Experiment gives NdCo9Si4 (I4/mcm) a saturation moment per atom of 0.251 μB (2 K, magnetisation at 6 T). Within r²SCAN, NdCo9Si4 (No. 140) (remark: 4f moments left out) is found to have a net magnetization of 0.72 μB/atom.